At the DFT (PBE) level, the (001) surface of ZnBi (space group Pbca) (4.2 Å film) shows an electron affinity (EA) of 3.36 eV.
According to HSE06@PBE, an atomically thin sheet of beta-gallium selenide (3-layer) has an electron affinity (EA) of 3.70 eV. Experiment gives GaSe (phase not stated) an electron affinity of 3.35 eV.
According to DFT (PBEsol), the (010) surface of In$_4$AlSb$_5$ (space group Cm, #8) (6.9 Å thick film) has an electron affinity (EA) of 4.57 eV.
At the revPBE level, the (010) surface of SnGeO$_4$ (space group P2$_1$/c, #14) (4.6 Å thick film) shows an electron affinity (EA) of 6.15 eV.
According to PBE+D3, the (100) surface of CdO (space group P42/mnm) (9.2 Å film) has an electron affinity (EA) of 5.06 eV.
At the TPSS level, the (0001) surface of CoAlO$_3$ (space group R$\bar{3}$, #148) (17.1 Å thick film) shows an electron affinity (EA) of 5.16 eV.
According to HSE06@PBE, an atomically thin sheet of germanium phosphide (space group C2/m, #12) (3-layer) has an electron affinity (EA) of 3.95 eV.
According to DFT (PBE), a (110)-oriented slab of aluminum arsenide (ca. 10 Å thick, outermost arsenic exchanged for phosphorus) has an electron affinity (EA) of 4.59 eV.
According to HSE06@PBE, the (11$\bar{2}$0) surface of CuPt-ordered Ga$_2$PAs (8.0 Å thick film) has an electron affinity (EA) of 3.71 eV.
According to DFT (PBEsol), the (001) surface of Al4SiO8 (space group C2/m) (22.1 Å film) has an electron affinity (EA) of 3.98 eV.
According to DFT (PBE), the (100) surface of AgLiS (space group Cmcm, #63) (9.0 Å thick film) has an electron affinity (EA) of 2.90 eV.
According to DFT (r2SCAN), the (11$\bar{2}$0) surface of CdZnO$_2$ (space group P3m1, #156) (8.4 Å thick film) has an electron affinity (EA) of 4.73 eV.
According to DFT (r2SCAN), the (010) surface of Pb$_3$Se$_2$Te (space group C2/m, #12) (20.2 Å thick film) has an electron affinity (EA) of 4.18 eV.
At the DFT (LDA) level, a sheet of orthorhombic GeS (space group Pnma) (2 layers) shows an electron affinity (EA) of 3.70 eV. Measurements on GeS (Pnma) find an electron affinity of 4.11 eV (photoemission ionisation energy minus band gap).
At the hybrid DFT (HSE06) level, a 2D form of TeCrO6 (space group Pm, No. 6) (2 monolayers) (remark: doubtful) shows an electron affinity (EA) of 6.50 eV.
At the HSE06@PBE level, the (10$\bar{1}$1) surface of ilmenite lithium niobate (8.7 Å thick film) shows an electron affinity (EA) of 2.99 eV. In experiments on LiNbO3 (R3c), the electron affinity is 1.5 eV.
According to DFT (LDA), the (110) surface of CsKSiF6 (space group F-43m) (9.1 Å film) has an electron affinity (EA) of 1.30 eV.
At the r2SCAN+D4 level, a sheet of BiInSe2Te (space group R3m) (2 layers) (remark: doubtful) shows an electron affinity (EA) of 4.98 eV.
At the DFT (r2SCAN) level, an atomically thin sheet of tungsten dioxide (space group R3m, #160) (4-layer) shows an electron affinity (EA) of 5.28 eV.
According to rev-vdW-DF2, an atomically thin sheet of WSeTe (remark: doubtful) has an electron affinity (EA) of 4.24 eV.
At the HSE06@PBE level, an atomically thin sheet of Ga$_2$TeSe (space group P6$_3$mc, #186) (2-layer) (remark: doubtful) shows an electron affinity (EA) of 3.54 eV.
At the DFT (LDA) level, an atomically thin sheet of molybdenum diselenide shows an electron affinity (EA) of 4.01 eV.
At the DFT (r2SCAN) level, a sheet of ordered BiSbSe<sub>0.5</sub>S<sub>0.5</sub>Te<sub>2</sub> shows an electron affinity (EA) of 4.40 eV.
At the DFT (PBEsol) level, the (110) surface of rock-salt PbTe (space group Fm-3m) (4.6 Å film) shows an electron affinity (EA) of 3.66 eV. Experimentally, PbTe (cubic, Fm-3m) has an electron affinity of 4.6 eV (298 K).